Calculated properties

## TaHfSi (space group #139), (0 0 1) surface, 14.5-Å-thick slab
PBEsol results
density of states within about 0.2 eV of the Fermi energy: 0.560 states/eV per atom

## CdNa2Br2Cl2 (space group #65)
SCAN+rVV10 results
volume: 25 Å³ per atom

## InLi2SbSe4 (space group #119)
PBEsol results
volume: 22 Å³ per atom

## HfRb2F6 (space group #164), (11-20) surface, 9.1-Å-thick slab
LDA results
remark: doubtful: it includes the strain energy of another functional's geometry
surface energy: 0.4 J/m²

## W2GeSi3 (space group #11)
PBEsol results
volume: 14 Å³ per atom

## IrPdGe2 (space group Pmn21)
HSE06 results
theoretical band-gap energy: 0.0 eV

## TaYO4 (space group #31)
PBEsol results
remark: without LO-TO splitting
highest phonon wavenumber at q = 0 (without LO–TO splitting): 795 cm^-1
experimental value: TaYO4 (C2/c): highest zone-centre phonon = 825 cm⁻¹ (powder, Raman at room temperature)

## AlNb4GeC2 (space group #187)
HISS results
density of states within about 0.4 eV of the Fermi energy: 0.291 states/eV per atom
Hill-averaged shear modulus G_H: 123.5 GPa
E_Hill: 310.2 GPa
elastic constant C11: 341.6 GPa
elastic constant C12: 123.8 GPa
elastic constant C13: 164.3 GPa

## Cu2CaSrP2 (space group #164)
HSE06 results
remark: doubtful
theoretical band-gap energy: 0.4 eV

## RuV5Ge2 (space group #115), Fe at the Ru position, substituted fraction x = 1/4
HISS results
density of states within about 0.4 eV of the Fermi energy: 0.381 states/eV per atom

## B2 ScZn (space group Pm-3m)
PBEsol results
density of states within about 0.4 eV of the Fermi energy: 0.862 states/eV per atom

## MoW2SnS8 (space group #25), P at the S position (next to 1 Mo and 2 W), substituted fraction x = 1/16
rev-vdW-DF2 results
density of states within about 0.4 eV of the Fermi energy: 0.312 states/eV per atom

## Ta5W4Pt (space group P4/mmm)
PBEsol results
density of states within about 0.2 eV of the Fermi energy: 0.699 states/eV per atom
Hill-averaged shear modulus G_H: 81.15 GPa
E_Hill: 220.8 GPa
elastic constant C11: 378.7 GPa
elastic constant C12: 222.0 GPa
elastic constant C13: 190.3 GPa

## YIrSn (space group Pnma), (001) surface, 15.9 Å film
HSE06 results
work function: 3.4 eV

## BiSb3W2O12 (space group #8)
PBEsol results
volume: 14 Å³ per atom

## PdTi2S6 (space group #2), atomically thin sheet, 3 layers thick
rVV10 results
theoretical E_g^dir: 0.438 eV

## TaTi3C (space group #12), neutral C monovacancy, 30-atom supercell
HSE06 results
density of states within about 0.4 eV of the Fermi energy: 0.683 states/eV per atom

## AuPt3 (space group #12), Cd at the Au position, substituted fraction x = 1/9
HSE06 results
density of states within about 0.4 eV of the Fermi energy: 0.786 states/eV per atom

## rock-salt HfN (space group Fm-3m), As substituting for N, 1 in 27
PBEsol results
density of states within about 0.4 eV of the Fermi energy: 0.295 states/eV per atom

## wolframite-type TaGaO4 (space group #13)
SevenNet-0+D3(BJ) (machine-learned potential) results
B_0: 194 GPa

## SrMnTeO6 (space group P312), neutral Sr interstitial, 27-atom cell
r2SCAN results
total magnetization of the cell: 11 Bohr magnetons
largest atomic spin magnetic moment: 3.393 Bohr magnetons

## HgCu2GeS3Se (space group #8), Te at the Se position, substituted fraction x = 1/4
PET-OMat-S (machine-learned potential) results
energy of substitution: 0.4 eV

## hexagonal AlCsF4, Ga at the Al position, substituted fraction x = 1/6
PET-OMat-S (machine-learned potential) results
energy of substitution: 3.7 eV

## CrSbS3 (space group Pnma), (001) surface, 18.8 Å film
mBEEF results
largest atomic spin magnetic moment: 3.124 Bohr magnetons

## orthorhombic perovskite AlScO3, Mn at the Sc position, substituted fraction x = 1/8
GW (G₀W₀@r2SCAN) results
theoretical E_LUMO − E_HOMO: 3.038 eV

## AgCu2Al4 (space group R-3m), (0001) surface, 15.3 Å film
SG4 results
work function: 3.9 eV

## AgCaGe2 (space group #62), Hf at the Ca position, substituted fraction x = 1/8
PBEsol results
energy of substitution: 1.5 eV

## TaNbO5 (space group Pmc21)
r2SCAN results
average electron effective mass: 0.76 m₀

## FeNaO2 (space group #7), Co at the Fe position, substituted fraction x = 1/8
PBEsol results
remark: doubtful: it relaxed to a cell whose proportions differ from the given one's by over 8%
total magnetization of the cell: 1 Bohr magnetons
largest atomic spin magnetic moment: 3.267 Bohr magnetons

## Ru3Co (space group P63/mmc), (0001) surface, 6.2 Å film
SevenNet-l3i5 (machine-learned potential) results
surface energy: 2.8 J/m²

## BiSr2SbO6 (space group #146)
PBEsol+D3(BJ) results
average electron effective mass: 0.94 m₀

## In4Ti5, (110)-oriented film, around 7 angstroms thick, outermost indium swapped out for tin
PBEsol results
mean nearest-neighbour distance: 2.855 Å
thickness between the outermost atoms: 5.305 Å
shortest interatomic distance between a substituted site and the remainder of the film: 2.923 Å